Calculated properties

Crystal	Symmetry	Theory	Total magnetic moment per atom [μB per atom]	observed
Cs₂KUTe₄	P2/m	r2SCAN+rVV10	0.00	-
NaTl3Mn2Cl9	P-3m1	r2SCAN+U+rVV10	0.60	-
FeCoNi₃	Cmcm	DFT (r2SCAN)	1.39	-
Cu₃O₂Cl₂	P1̄	r2SCAN+rVV10	0.00	-
Co₄NiRh₂Pt₂	C2/m	DFT (r2SCAN)	1.29	-
CrHfTaO₆	P4₂nm	r2SCAN+U	0.00	-
Cs₂CdNp₂S₆	C2/m	r2SCAN+rVV10	0.00	-
Y₄ZrZn₅	P4/mmm	DFT (r2SCAN)	0.00	-
CsLiPuBr5	C2/c	r2SCAN+rVV10	0.62	-
Cs₂WI₂Cl₄	I4/mmm	r2SCAN+U+rVV10	0.00	-
V₃Cr₂Ni	P4/mmm	DFT (r2SCAN)	0.14	-
Ac₂AgPuO₈	P1̄	DFT (r2SCAN)	0.08	-
NpNTe	P4/nmm	r2SCAN+rVV10	0.00	-
YMnInTe₃	Pnma	r2SCAN+rVV10	0.00	-
Na₂Ag₂PuTe₄	C2/m	r2SCAN+rVV10	0.00	-
Tl4AcNp3O12	Im-3m	DFT (r2SCAN)	0.00	-
MnTi₃Sn₂(PO₄)₆	R3	r2SCAN+U	0.14	-
Zr2VAgN	P4/mmm	DFT (r2SCAN)	0.00	-
KMnO₂	P2₁/m	r2SCAN+U	0.00	-
Ba₈In₂Al	Immm	DFT (r2SCAN)	0.10	-
YbOBr	P4/nmm	r2SCAN+rVV10	0.33	-
Gd₂Ru₂Ir₃B₄	Fmmm	DFT (r2SCAN)	1.24	-
CrMnFeSb	F4̄3m	DFT (r2SCAN)	0.50	-
Ni4Rh2Pt3	C2/m	DFT (r2SCAN)	0.72	-
BaCa2IrO5	Immm	DFT (r2SCAN)	0.00	-
CoPt₆Cu	P4/mmm	DFT (r2SCAN)	0.00	CoPt6Cu (alloy, Pm-3m): saturation moment per atom = 0.35 μB (5 K, SQUID magnetization at 5 T)
Cs₃Li₂NpBr₉	P3̄m1	r2SCAN+rVV10	0.00	-
Cr(NH₃)₄(OH)Cl₂·2H₂O	P1̄	r2SCAN+U+rVV10	0.11	-
LiCuPtO₄	Imma	r2SCAN+U	0.00	-
CrFe3P4	Pm	DFT (r2SCAN)	0.00	-
Ac3RuO6(BO3)	P63	DFT (r2SCAN)	0.00	-
TaFe₂Pt₉	P4/mmm	DFT (r2SCAN)	0.00	-